Cs2BaTe2 (No. 72) / PET-OMAD-S+D3(BJ) (machine-learned potential) / ΔHf -1.2 eV/atom
Ni2PdCuSn4 (No. 164) / PBEsol / ΔHf -0.3 eV/atom
FeAg2 (No. 62) / PBEsol / ΔHf 0.3 eV/atom
Zr3Zn4Si2 (No. 189) / OFR2 / ΔHf -0.5 eV/atom
PtRh3Al4 (No. 229) / RPA@PBEsol (remark: doubtful: it includes the strain energy of another functional's geometry) / ΔHf -1.0 eV/atom
ZrSi5CGe5 (No. 156) / vdW-DF3-opt1 (remark: doubtful: it includes the strain energy of another functional's geometry) / ΔHf 0.3 eV/atom
Pt3AuSn8 (No. 148) / PBEsol / ΔHf -0.3 eV/atom
LaInH6 (No. 166) / r²SCAN+rVV10 / ΔHf -0.1 eV/atom
Pt4HgCu5 (No. 123) / r2SCAN (remark: doubtful: it includes the strain energy of another functional's geometry) / ΔHf -0.1 eV/atom
Ni7Pt2 (No. 162) / LDA (remark: doubtful: it includes the strain energy of another functional's geometry) / ΔHf 0.0 eV/atom
TiNb2Ir4Al (No. 166) / optB88-vdW (remark: doubtful: it includes the strain energy of another functional's geometry) / ΔHf -0.6 eV/atom
YFe2Ge2 (No. 139) / PBEsol (remark: doubtful: it relaxed to a cell whose proportions differ from the given one's by over 8%) / ΔHf -0.5 eV/atom
Ba5AuZn4 (No. 123) / r2SCAN / ΔHf -0.3 eV/atom
Sb2Ir2O7 (No. 227) / MACE-MPA-0 (machine-learned potential) / ΔHf -1.1 eV/atom
Mg3In2Sn3 (No. 71) / SG4 / ΔHf -0.2 eV/atom
RbLi2SbCl6 (No. 148) / SevenNet-l3i5 (machine-learned potential) / ΔHf -1.5 eV/atom
Zr6W (R-3) / PET-OMAD-S (machine-learned potential) / ΔHf 0.1 eV/atom
Ni3Au8 (No. 12) / MS-PBEl (remark: doubtful: it includes the strain energy of another functional's geometry) / ΔHf 0.1 eV/atom
Cs2UO4 (No. 139) / r2SCAN / ΔHf -2.8 eV/atom [expt.: formation enthalpy = -1928 kJ/mol, or -2.8546 eV/atom (single crystal, 298.15 K, weighted average of three determinations, solution calorimetry)]
Sr2PbO4 (No. 14) / MACE-MPA-0 (machine-learned potential) / ΔHf -2.1 eV/atom [expt.: Sr2PbO4 (Pbam): formation enthalpy = -1565 kJ/mol (powder, 298.15 K, isoperibol solution calorimetry in 6M HCl)]
CaBaP2Te3Se3 (P1) / PET-MAD-S 1.6+D3(BJ) (machine-learned potential) / ΔHf -0.9 eV/atom
Ga4CO4 (No. 36) / PBEsol+D3(BJ) (remark: doubtful: it includes the strain energy of another functional's geometry) / ΔHf -1.4 eV/atom
W2Cu5Pt7Au2 (I-42m) / r2SCAN / ΔHf -0.1 eV/atom
Zr5TaSi4 (No. 83) / optB88-vdW (remark: doubtful: it includes the strain energy of another functional's geometry) / ΔHf -0.8 eV/atom
AlTa3 (Immm) / MACE-MPA-0 (machine-learned potential) / ΔHf -0.1 eV/atom [expt.: AlTa3 (phase not stated): formation enthalpy = -37.2 kJ/mol, or -0.0964 eV/atom (298 K, Knudsen effusion mass spectrometry)]
TaMo3Rh2Co2 (Fmm2) / PET-OMat-S (machine-learned potential) / ΔHf -0.1 eV/atom
TiZnGa2 (No. 123) / WC / ΔHf -0.4 eV/atom
Sc2AlCo3 (No. 166) / AM05 / ΔHf -0.4 eV/atom
La6SbBi5 (C2/m) / vdW-DF (remark: doubtful: it includes the strain energy of another functional's geometry) / ΔHf -1.1 eV/atom
ordered AgInTe1.5S0.5 (No. 5) / r2SCAN (remark: doubtful: it includes the strain energy of another functional's geometry) / ΔHf -0.4 eV/atom
Ga5N2As2Sb (No. 8) / PET-MAD-S 1.6 (machine-learned potential) / ΔHf -0.2 eV/atom
Zr2Sn (P63/mmc) / LDA (remark: doubtful: it includes the strain energy of another functional's geometry) / ΔHf -0.5 eV/atom